DFT results

Crystal & Space group & System & Method & Remark & Result & expt. \\
\hline
LuAl3O6 & Cm & - & MACE-MPA-0+D3(BJ) (machine-learned potential) & - & ΔHf -3.33 eV per atom & - \\
rock-salt HfC & Fm-3m & (001)-oriented surface, 11.5 Å thick film & DFT-PBEsol & - & vacuum work function 4.26 eV & HfC (Fm-3m): work function = 4.63 eV \\
zinc-blende BN & - & (110)-oriented surface, 5.1 Å thick film & rSCAN & - & ionisation energy 6.81 eV & - \\
Sn3GeSi2N8 & Pm & - & MACE-MPA-0 (machine-learned potential) & - & volume 13.8 Å^3/atom & - \\
CdSeO3 & Pnma & Sb_Se, 12.5% Sb doping & DFT-PBEsol & - & total spin magnetic moment of the cell 1 μB; maximum site-projected spin moment 0.123 μB & - \\
InGaAsSb & R3m & (11-20)-oriented surface, 8.8 Å thick film & DFT-PBE & - & average nearest-neighbor distance 2.606 Å; z_max − z_min of the slab's atomic positions 7.757 Å; shortest interatomic distance d_min 2.506 Å & - \\
Si2CGe & R3m & (11-20) surface, 6.7 Å film & DFT (r2SCAN) & doubtful: the cells may differ in a second way, such as a distortion that only some of them made, so their differences needn't come from the stated change & D(EF) 0.170 states/eV per atom & - \\
Si7C & P-43m & - & DFT (r2SCAN) & - & density of electronic states g(E) within roughly 0.4 eV on either side of the Fermi level 0.049 states/eV per atom & - \\
W2MoSi6 & C222 & - & DFT (LDA) & - & cell parameter a 4.552 Å; cell parameter along the b axis 7.891 Å; unit-cell parameter c 6.558 Å & - \\
RhAsI & P3m1 & - & DFT (LDA) & - & density of electronic states g(E) within roughly 0.2 eV on either side of the Fermi level 0.498 states/eV per atom; average Fermi velocity 4.963 10⁵ m/s & - \\
theta-Al2O3 & - & - & PET-OMAD-S (machine-learned potential) & - & volume 9.4 Å^3/atom & volume = 9.37 Å³/atom (diffraction) \\
AlGa3As2P2 & Cmm2 & - & GW (G₀W₀@PBE) & - & theoretical E_gap 1.66 eV & - \\
Li3Al2GaO6 & C2/m & neutral Li vacancy (site 1 of 2), 48-atom cell, from the pure elements & optB86b-vdW & doubtful: it includes the strain energy of another functional's geometry & defect formation energy 5.08 eV & - \\
InBAlAs3 & Imm2 & neutral Al_In, supercell of 30 atoms & DFT-PBEsol & - & mean outward relaxation of the nearest neighbours around the defect -0.131 Å; maximum displacement of a host atom from its unrelaxed position 0.158 Å & - \\
4H-SiC & - & neutral V_C (site 1 of 2), supercell of 32 atoms & HSEsol & - & theoretical widest band gap in the vicinity of the Fermi level 1.337 eV; theoretical occupied-unoccupied gap 0.195 eV & undoped SiC (4H, P63mc): band gap = 3.23 eV (indirect) \\
α-GeSe & - & atomically thin sheet, number of layers: 3 & rev-vdW-DF2 & doubtful & cleavage energy 0.47 J/m² & - \\